ZnC2O4·4H2O (P3121): theory against experiment

### Volume
| source | value | notes |
|---|---|---|
| r²SCAN+rVV10 | 9.34 Å³/atom | calculated |
| experiment | 10.13 Å³/atom | 173 K, diffraction |